| compound | space group | case | theory | cell volume per atom [Å³/atom] | expt. |
|---|---|---|---|---|---|
| beta-MnO₂ | No. 136 | biaxially strained by +1.2% in the (001) plane | DFT-PBEsol | 9 | unstrained MnO2 (P42/mnm): volume = 9.26 Å³/atom (diffraction) |
| Zr2SiN4 | I-42d | - | DFT-PBEsol | 12 | - |
| MgZnO₂ | No. 156 | biaxially strained by +2.4% in the (0001) plane | RPBE | 13 | - |
| Ti₃CN₂ | No. 139 | - | DFT-PBEsol | 9 | - |
| MgZn₃O₄ | No. 8 | pressurized to 7.5 GPa | DFT (LDA) | 11 | - |
| Ga₅P₂As₃ | No. 8 | - | DFT (LDA) | 21 | - |
| Al₂PAs | No. 115 | -1% uniaxial deformation along [110] | r²SCAN+rVV10 | 21 | - |
| NbSeTe | P-6m2 | P-6m2 order with 5% unlike pairs | PBE+D3(BJ) | 23 | - |
| SnGe₃Se₄ | No. 6 | - | rev-vdW-DF2 | 25 | - |
| AgTaO₃ | No. 167 | - | DFT-PBEsol | 12 | AgTaO3 (R3c): volume = 12.10 Å³/atom (diffraction) |
| InAlAsSb | No. 156 | - | PW91 | 30 | - |
| CoNi₃ | No. 123 | - | DFT-PBEsol | 11 | - |
| Ru₃IrO₈ | No. 12 | biaxially strained by +0.75% in the (001) plane | GFN1-xTB (tight binding) | 11 | - |
| rutile (TiO₂) | - | biaxially strained by -1.2% in the (001) plane | DFT-PBE | 11 | unstrained TiO2 (P42/mnm): volume = 10.41 Å³/atom (diffraction) |
| CoSi | No. 62 | - | MACE-MPA-0 (machine-learned potential) | 12 | - |
| chalcopyrite AgAlS2 | I-42d | - | DFT-PBEsol | 21 | volume = 20.80 Å³/atom (diffraction) |
| EuPb₃ | No. 123 | - | DFT-PBEsol | 28 | EuPb3 (Pm-3m): volume = 29.74 Å³/atom (diffraction) |
| KLaTi2O6 | P4/mmm | - | DFT-PBE | 12 | - |
| SnSi₃O₈ | No. 12 | -3% uniaxial deformation along [010] | rigid-ion Morse (force field) | 9 | - |
| MgCdZn₂S₄ | No. 156 | +0.75% uniaxial deformation along [11-20] | PBE+D3(BJ)+U | 21 | - |
| Au₃Cu₅Sb₈ | No. 164 | biaxially strained by +1% in the (0001) plane | DFT-PBEsol | 21 | - |
| BN | No. 42 | biaxially strained by -3.6% in the (010) plane | GFN1-xTB (tight binding) | 9 | unstrained BN (F-43m): volume = 5.91 Å³/atom (diffraction) |
| tetragonal WSi₂ | No. 139 | - | DFT-PBE | 14 | volume = 13.48 Å³/atom (diffraction) |
| Cd₂MnSeTe₂ | No. 44 | biaxially strained by -3% in the (001) plane | MACE-MPA-0 (machine-learned potential) | 32 | - |
| ScSn₃As₄ | No. 221 | - | MACE-MPA-0 (machine-learned potential) | 23 | - |
| D019 YAl3 | P63/mmc | -1.2% biaxial strain in the (0001) plane | DFT-PBEsol | 19 | - |
| Na₂H₂SbCl | No. 6 | pressurized to 1 GPa | PET-MAD-S 1.6 (machine-learned potential) | 20 | - |
| SiSn | No. 216 | - | GFN1-xTB (tight binding) | 27 | - |
| Y₂O₃ | No. 56 | - | SevenNet-l3i5 (machine-learned potential) | 15 | Y2O3 (Ia-3): volume = 14.89 Å³/atom (diffraction) |
| AlInGa₂O₆ | No. 164 | biaxially strained by +1% in the (0001) plane | PET-MAD-S 1.6 (machine-learned potential) | 11 | - |
| InSc₂AlN₄ | No. 119 | - | DFT-PBE | 11 | - |
| Zn₃S₂Te | No. 119 | biaxially strained by -4.5% in the (001) plane | DFT (r2SCAN) | 21 | - |